Calculated properties

1. AuSn2 (Pa-3): r2SCAN meta-GGA formation energy per atom -0.06 eV per atom [experiment: AuSn2 (ε, orthorhombic, Pbca): formation enthalpy = -42.5 kJ/mol]
2. trigonal Sr2C6P (P-3m1, trigonal): isotropic Eliashberg theory in PBEsol superconducting critical temperature Tc from the isotropic Eliashberg equations 0.0 K
3. trigonal InSiHS (P-3m1, trigonal): DD-RSH-CAM with spin-orbit coupling computed VBM–CBM gap 1.85 eV
4. trigonal Pr3Ag2NaBr12 (P3, trigonal): r²SCAN+rVV10 volume per atom 27.0 Å^3/atom
5. rhombohedral ReSi2CN3 (R3m, rhombohedral): HSE06 hybrid DFT computed Eg^dir 2.84 eV
6. BaGa2O4 (Cm): HSE06 hybrid DFT computed VBM–CBM gap 4.89 eV
7. LiSc3Al3Ge2 (P-62m): DFT (PBEsol) mass density 3.96 g/cm3, N(EF) 0.38 per eV per atom
8. antiperovskite InY3C: r²SCAN, from the Fermi surface mean free-carrier plasma frequency ωpl 0.72 eV
9. trigonal CdRb6P (P3m1, trigonal): r2SCAN meta-GGA formation energy per atom -0.12 eV per atom
10. rhombohedral BiLi3Br6 (R3, rhombohedral): r²SCAN, for one domain at 0 K magnitude of the longitudinal piezoelectric coefficient d33 along c 2.0 pC/N
11. Rb3TaO4 (C2): r2SCAN meta-GGA high-frequency relative permittivity 2.50, lowest zone-center optical phonon frequency 55 1/cm, top of the phonon spectrum at Γ with the LO–TO correction applied 834 1/cm
12. tetragonal BeLiP (P4/nmm, tetragonal): r2SCAN meta-GGA averaged effective mass of the heavier carrier type (electron or hole) 0.39 m_e
13. rhombohedral Tl3Hg8Sr3Te2 (R-3m, rhombohedral): r²SCAN+rVV10, from the Fermi surface mean free-carrier plasma frequency ωpl 3.67 eV
14. monoclinic TiPN3 (Cc, monoclinic): r2SCAN meta-GGA largest squared coupling factor of the longitudinal thickness mode 1.3 %, piezoelectric charge coefficient d33 along the direction of its maximum 4.5 pC/N, piezoelectric coefficient e33 along the direction of its maximum 0.53 C/m2, maximum effective transverse piezoelectric coefficient e31,f 1.07 C/m2, maximum piezoelectric voltage constant g33 37.5 mV m/N, maximum piezoelectric energy-harvesting FOM (e31,f)²/(ε_0ε_r) 10.0 GPa
15. Bi2Ga3Te6 (P-3m1), temperature: 300: r²SCAN+rVV10 isotopically pure average lattice thermal conductivity at 300 K (r2SCAN, BTE) 3.51 W/m·K, four-phonon scattering rate of heat-carrying phonons normalized to their total rate at 300 K (Boltzmann equation, r2SCAN functional) 11 %, phonon mean free path at 50% cumulative lattice thermal conductivity at 300 K (BTE, r2SCAN) 38.5 nm
16. trigonal ZnGeTe2 (P3m1, trigonal): r2SCAN meta-GGA magnetization M 0.00 μB per atom
17. monoclinic K2NbO4H (Pc, monoclinic): r2SCAN meta-GGA hydrostatic piezoelectric strain constant 26.4 pC/N, largest shear component of the piezoelectric tensor dij 48.9 pC/N, maximum thickness-shear electromechanical coupling coefficient k² 24.6 %
18. rhombohedral Bi2Te2S (R3m, rhombohedral): HSE06+D3 magnetization M 0.00 μB per atom
19. BaSrO2 (Fd-3m): a calculation of effective masses (r²SCAN on HSE06's structure, without spin-orbit coupling) effective hole mass mh* along the direction of smallest mass 2.02 m_e, hole effective mass in the heaviest direction 2.02 m_e, separation ΔE between the top valence band and the next lower band at the hole band edge 0.00 eV, minimum energy separation to the next conduction band for states near the CBM 0.21 eV, smallest separation ΔE_min to the next band for near-edge hole states 0.00 eV, splitting between the spin-up and spin-down conduction band minima 0.00 eV
20. orthorhombic AgBr (Cmmm, orthorhombic): r2SCAN meta-GGA volume per atom 24.1 Å^3/atom [experiment: AgBr (Fm-3m): volume = 24.07 Å³/atom (diffraction)]
21. LiAl7 (Fm-3m): r2SCAN meta-GGA α²F-weighted log-average phonon energy from r2SCAN 27.0 meV, clean-limit London penetration depth (r2SCAN) 26 nm, clean-limit coherence length (r2SCAN) 1918 nm, electron–phonon coupling constant times mean square phonon energy in r2SCAN 379 meV²
22. orthorhombic Ga2GeTe (Pmc2_1, orthorhombic): r²SCAN+rVV10 electron band mass 0.27 m_e
23. orthorhombic Mo3LiRbO10 (Pmma, orthorhombic): r2SCAN meta-GGA mass density 4.16 g/cm3, energy of cohesion 5.35 eV per atom
24. Ruddlesden–Popper TiSmNaO4 (P4/nmm, tetragonal): r2SCAN meta-GGA (remark: 4f moments left out) magnetization M 0.00 μB per atom